DFT results

AgAu₂InBi₂ [P-4m2] was studied in GGA-PBEsol, where its enthalpy of formation equals 0.0 eV/atom.
Within SevenNet-l3i5 (machine-learned potential), ferroelectric lithium metatantalate [R3c] is found to have an enthalpy of formation of -2.7 eV/atom. When it is measured, the formation enthalpy is -1416 kJ/mol (rhombohedral, powder, 298 K, oxide melt solution calorimetry with thermochemical cycle).
Within MS2, scheelite-type barium molybdate(VI) [I4₁/a] (remark: doubtful: it includes the strain energy of another functional's geometry) is found to have an enthalpy of formation of -2.6 eV/atom. In experiments on it, the formation enthalpy is -370 kcal/mol, or -2.67 eV/atom (298 K).
Ca2GeSiN4 [I-4] was studied in WC (remark: doubtful: it includes the strain energy of another functional's geometry), where its enthalpy of formation equals -1.3 eV/atom.
IrTeF [P3m1] was studied in RPA@r²SCAN, where its enthalpy of formation equals -0.6 eV/atom.
Within r²SCAN, Ni₂AgPb [I4/mmm] is found to have an enthalpy of formation of 0.2 eV/atom.
CaCdGa₃ [I-4m2] was studied in PET-MAD-S 1.6 (machine-learned potential), where its enthalpy of formation equals -0.4 eV/atom.
Within SevenNet-l3i5 (machine-learned potential), ScRuGa [Imma] is found to have an enthalpy of formation of -0.6 eV/atom.
Within r²SCAN, ordered YSi₁.₅Ge₁.₅ [C2/m] (2 + 2 superlattice) is found to have an enthalpy of formation of -0.4 eV/atom.
Within HSE, Hf₄ZrTiN₂ [Cmmm] (1 + 1 superlattice) is found to have an enthalpy of formation of -0.9 eV/atom.
Within OFR2, Nb₂Co₃Ge [P6₃/mmc] (remark: doubtful: it includes the strain energy of another functional's geometry) is found to have an enthalpy of formation of -0.3 eV/atom.
BaSrCd2Sb4 [P4/nmm] (2 + 2 superlattice) was studied in PET-OMAD-S (machine-learned potential), where its enthalpy of formation equals -0.6 eV/atom.